Computed values

Formula  Symmetry  System  Method  Mean atomic volume [Å³/atom]  experiment
Ba2AlBiO6  Fm-3m  -  r2SCAN+D3(BJ)  13.3  -
ordered Mg₀.₂₅Cd₀.₂₅Hg₀.₅Se  I-42m  -0.8% [100] uniaxial strain  PBEsol  27.9  -
silicon disulfide  Pna2₁  (001) plane strained biaxially by +0.75%  SCAN+rVV10  21.8  unstrained SiS2 (I-42d): volume 21.34 Å³/atom (diffraction)
Ti₂Ta₅W  C2  -  PBEsol  17.0  -
BaMgAuGa₂  Imm2  -  PET-OMat-S (machine-learned potential)  24.4  -
NbSnPt2Se8  P2/m  -  rVV10  23.8  -
ZrFe4Au  F-43m  -0.5% biaxial strain in the (001) plane  EAM (force field)  13.4  -
Hf₄C₂SbTe  P-6m2  -  r2SCAN  17.5  -